compound & symmetry & system & method & remark & result & experiment \\
\hline
InScK$_2$O$_4$ & P-6m2, #187 & (0001) plane strained biaxially by -1% & hybrid DFT (HSE06) & - & lattice parameter a 3.231 Å; cell length c 24.65 Å; mass per unit volume 4.501 g/cm3; mean NN distance 2.307 Å; min. K–1NN distance 2.693 Å; largest K–ligand distance in the first coordination shell 2.719 Å & - \\
Co$_2$VTa & P2$_1$/m, #11 & - & DFT (r2SCAN) & - & lattice parameter a 4.839 Å; unit-cell parameter b 3.849 Å; cell length c 5.848 Å; mass per unit volume 11.21 g/cm3; mean NN distance 2.416 Å; conventional unit cell angle β 108.0 deg & - \\
CrInCs$_2$Br$_6$ & Fm-3m, #225 & - & hybrid DFT (HSE06) & not the ground state & lattice parameter a 11.30 Å; mass per unit volume 4.193 g/cm3; mean NN distance 2.886 Å & - \\
montroydite (HgO) & - & +1.5% [100] uniaxial strain & r2SCAN+D3(BJ) & - & lattice parameter a 6.787 Å; unit-cell parameter b 5.464 Å; cell length c 3.503 Å; mass per unit volume 11.07 g/cm3; mean NN distance 2.059 Å; min. O–1NN distance 2.059 Å & HgO (Pnma): a = 6.612, b = 5.52, c = 3.521 Å (on the paper's own axes); unstrained HgO (Pnma): density 11.14 g/cm³ (293 K, red form) \\
LaAlSiO & P63mc & at 2.5 GPa & hybrid DFT (HSE06) & - & lattice parameter a 4.085 Å; cell length c 10.60 Å; mass per unit volume 4.552 g/cm3; mean NN distance 2.137 Å; min. Al–1NN distance 1.814 Å; largest Al–ligand distance in the first coordination shell 1.814 Å & - \\
AgNiTi$_4$ & P4/mmm, #123 & (110) plane strained biaxially by +2% & DFT (r2SCAN) & - & lattice parameter a 2.966 Å; cell length c 10.95 Å; mass per unit volume 6.178 g/cm3; mean NN distance 2.695 Å; min. Ti–1NN distance 2.576 Å; largest Ti–ligand distance in the first coordination shell 3.115 Å & - \\
Os$_2$O$_2$BrCl$_3$ & C2, #5 & - & r2SCAN+rVV10 & - & lattice parameter a 5.190 Å; unit-cell parameter b 11.25 Å; cell length c 5.193 Å; mass per unit volume 6.557 g/cm3; mean NN distance 2.141 Å; conventional unit cell angle β 91.01 deg & - \\
1T-NbSe2 & P-3m1 & - & r2SCAN+D3(BJ) & - & lattice parameter a 3.482 Å; cell length c 6.241 Å; mass per unit volume 6.357 g/cm3; mean NN distance 2.599 Å; min. Nb–1NN distance 2.599 Å; largest Nb–ligand distance in the first coordination shell 2.599 Å & a = 3.53, c = 6.29 Å (1T); NbSe2 (P63/mmc): density 6.3 g/cm³ \\